[r²SCAN] GaAlN2 (gallium aluminum nitride) [Pna21], (100) surface: surface energy = 2.1 J/m2
[a Pourbaix diagram (r2SCAN, with tabulated energies of ions and oxides)] ZnHfN2 [Pm], pH: 7: driving force to decompose in water at pH 7 and 0 V = 1.23 eV per atom, share of its atoms other than O and H that dissolve or leave as gas at pH 7 and 0 V = 75 %, volume of the solids with oxygen that it turns into at pH 7 and 0 V, over its own = 0.7